Computed values

Compound	Symmetry	System	measured	Functional	Remark	Result
tetragonal BiOBr	P4/nmm	-	a = 3.925 Å (powder), density 8.082 g/cm³ (tetragonal, E0_1 type)	r2SCAN+D3(BJ)	-	lattice parameter along the a axis 3.918 Å; unit-cell edge length c 8.202 Å; ρ 8.043 g/cc; avg. NN distance rNN 2.607 Å; average nearest-neighbor distance around Bi (CN = 4) 2.321 Å
Te2O3F2	#2	+2% biaxial strain in the (001) plane	-	HSE06+D3(BJ)	-	lowest zone-centre optic mode frequency (negative when imaginary) 76.17 cm^-1
ZrTeHCl	R3m	-	-	SevenNet-0+D3(BJ) (machine-learned potential)	-	C44 7.33 GPa; Poisson's ratio (Hill) 0.334
Rh3Mg2In	P-3m1	-	-	r2SCAN	-	average DOS within approximately ±0.4 eV of the Fermi level 0.446 states/eV per atom; enthalpy of mixing ΔH_mix from the Pm-3m end members RhIn and RhMg -78.28 meV/atom
Ga4PAsSb2	#160	at 4.5 GPa	-	r2SCAN+rVV10	-	volume 23.4 Å³/atom
Pd3In	Pm-3m	-	-	r2SCAN	-	lattice parameter along the a axis 4.006 Å; ρ 11.21 g/cc; avg. NN distance rNN 2.832 Å
Zr4GeC2S	#187	-	-	PBEsol	-	volume 15.6 Å³/atom
MoVS2Se2	#156	at 1 GPa	-	BEEF-vdW	-	average DOS within approximately ±0.2 eV of the Fermi level 0.225 states/eV per atom; DOS spin polarization near EF -58.28 %; maximum site-projected spin moment 0.894 μ_B
In3AlAs2P2	P3m1	-	-	PET-OMat-S (machine-learned potential)	-	lowest zone-centre optic mode frequency (negative when imaginary) 40.94 cm^-1
ZnBi2F8	#12	-	-	PBEsol	-	vt (polycrystal) 1.962 km/s; Debye temperature from elastic constants 269.5 K
La2BiSb	P4/mmm	-	-	LDA	without LO-TO splitting	highest optical phonon frequency at Γ 135 cm^-1
CdZn2HgSeTe3	#8	+1% biaxial strain in the (001) plane	-	LDA	doubtful: the gap is so narrow that the bands may be crossed or inverted	calculated band-gap energy 0.06 eV